Rb2Ag2GeS4 (C2/c): calculated and measured properties

Volume: calculated: r2SCAN+rVV10 25.68 Å³/atom; r2SCAN meta-GGA 26.7 Å³/atom | experiment: 26.06 Å³/atom (diffraction); 26.06 Å³/atom (296 K, diffraction)